When a (211) slab of Zr₃Ni₆Si₂ (Im-3m, No. 229) is calculated with r²SCAN, the surface energy is 2.41 J/m². When La2WMoO6 (P21/c) is calculated with r²SCAN+U, the net magnetic moment μ is 0.00 Bohr magnetons per atom. We ran r²SCAN+rVV10 on Rb₂LiVSe₄ (Fddd, No. 70) and found that its calculated electronic band gap is 1.37 eV. When MgHgSc₂S₄Cl₂ (C2/m, No. 12) is calculated with HSEsol, the calculated electronic band gap is 2.89 eV. We ran r²SCAN+rVV10 on CsInTe₂ (C2/c, No. 15) and found that its cell volume per atom is 42.9 Å3/atom. As measured, CsInTe2 (C2/c) has a volume of 42.56 Å³/atom (293 K, diffraction). When BiCu₂SbS₄ (Pmn2₁, No. 31) is calculated with r²SCAN+D4, the calculated electronic band gap is 0.89 eV. We ran HSE06 without dispersion (on r²SCAN+rVV10's structures) on AlO(OH) (aluminium oxyhydroxide) (P6₃mc, No. 186) (scheme: MBD-FI, parts: layers) and found that its exfoliation energy (HSE06, no vdW correction) is 104.0 meV/Å^2. We ran r²SCAN+D4 on Cu₃OCl (Cmme, No. 67) and found that its incompressibility is 27 GPa. We ran r²SCAN+rVV10 on the (001) surface of CsIr2Si2 (I4/mmm) and found that its work function is 1.15 eV. When Co₄Zn₃Ga₇ (P6₃/mmc, No. 194) is calculated with r²SCAN+rVV10 (remark: the magnetic order is undecided), the maximum magnetic moment on an individual atom is 0.65 μ_B, the net magnetization is 0.00 T, the abs(P(E_F)) is 0.00 % and the energetic preference for ferromagnetism over the lowest-lying alternative ordering is -1 meV per magnetic atom. We ran r²SCAN on ZrTa₂C₃ (C2/m, No. 12) and found that its G-modulus is 217 GPa and its Young's modulus is 526 GPa. We ran HSE06 on TiO(SO₄) (titanium oxysulfate) (Pnma, No. 62) and found that its calculated electronic band gap is 4.91 eV. We ran r²SCAN on TmHfN₂ (P6₃/mmc, No. 194) (remark: 4f moments left out; the magnetic order is undecided) and found that its maximum magnetic moment on an individual atom is 0.06 μ_B, its net magnetization is 0.05 T and its abs(P(E_F)) is 24 %. When MnCoSb₂ (P-3m1, No. 164) is calculated with r²SCAN, the theoretical density is 7.81 g/cm^3, the energy relative to competing phases is 8 meV/atom, the cohesive energy per atom is 3.44 eV/atom and the density of states at the Fermi level is 0.32 per eV per atom. When tetragonal Fe3B (I-4) is calculated with r²SCAN, the theoretical density is 7.50 g/cm^3, the energy relative to competing phases is 38 meV/atom, the cohesive energy per atom is 5.19 eV/atom and the density of states at the Fermi level is 0.50 per eV per atom. In the lab, it shows a density of 7.3 g/cm³ (tetragonal, theoretical density). We ran GGA-PBEsol on a (111) slab of Ni₃AuN (Pm-3m, No. 221) and found that its work function is 5.50 eV.